Compound, Symmetry, Case, Functional, Remark, Result, measured
C15 ZrFe2, -, -1.5% biaxial strain in the (001) plane, DFT (PBEsol), -, atomic volume 13.6 Å³/atom, unstrained ZrFe2 (Fd-3m): volume = 14.83 Å³/atom (diffraction)
trigonal GeSnS2Te2, P-3m1, -, hybrid DFT (HSE06), -, calculated energy gap 0.00 eV, -
monoclinic TaW7, C2/m, -, hybrid DFT (HSE06), -, calculated energy gap 0.00 eV, -
rhombohedral MoB3, R-3m, -, DFT (PBEsol), -, calculated energy gap 0.00 eV, -
orthorhombic HRhS2, Pmn2_1, -, revPBE0, -, calculated energy gap 2.07 eV, -
CCl3F3Sn, C2/m, -, PET-MAD-S 1.6+D3(BJ) (machine-learned potential), -, E_f -1.38 eV per atom, -
CaBiTe2Br, C2/m, -, MACE-MPA-0 (machine-learned potential), -, frequency of the lowest Γ-point optical mode (negative values denote imaginary frequencies) 18.95 1/cm, -
XA-type Fe2CoSi, -, -, optPBE-vdW, -, average DOS within approximately ±0.2 eV of the Fermi level 0.407 states/eV per atom; average vF 4.087 10⁵ m/s; spin polarisation near the Fermi level 50.57 %; G_Hill 89.36 GPa; VRH Young's modulus 235.4 GPa; elastic stiffness c11 281.9 GPa, -
SrMg4Ag5, P4/mmm, -, hybrid DFT (HSE06), -, atomic volume 20.7 Å³/atom, -
monoclinic K2InGaTe4, C2, -, DFT (PBEsol), "doubtful: the cells may differ in a second way, such as a distortion that only some of them made, so their differences needn't come from the stated change", relative energy taking the I-4 atomic ordering with 100% unlike-species pairs as zero -5.028 meV atom⁻¹, -
Ba2CoAuN, P4/mmm, "+1% biaxial strain in the (001) plane, other dimensions held", DFT (r2SCAN), -, average DOS within approximately ±0.2 eV of the Fermi level 0.458 states/eV per atom; average in-plane stress (tensile positive) 1.363 GPa, -
W4S6TeSe, P1, -, HSE06+D3(BJ), -, calculated energy gap 1.46 eV, -
NbS2, R-3m, -, r²SCAN+rVV10, -, calculated energy gap 0.00 eV, "NbS2 (P63/mmc): band gap = 0 eV (a metal, no gap)"
orthorhombic V2CuZn, Ama2, -, SevenNet-0 (machine-learned potential), -, bulk elastic modulus 147 GPa, -
CaTiF6, R-3, -, LC-ωPBE, -, optical absorption threshold at 10 per micron 13.25 eV; spectral reflectance at 589 nm 1.858 %; optical constant n at 589 nm 1.316; extinction coefficient k at 589 nm 0.000; optical constant n at 193 nm 1.349; extinction coefficient k at 193 nm 0.000, -
trigonal ScIn6GaN8, P3m1, -, DFT (r2SCAN), -, cell parameter a 3.503 Å; lattice parameter c 22.54 Å; theoretical density 6.346 g/cc; avg. NN distance rNN 2.109 Å, -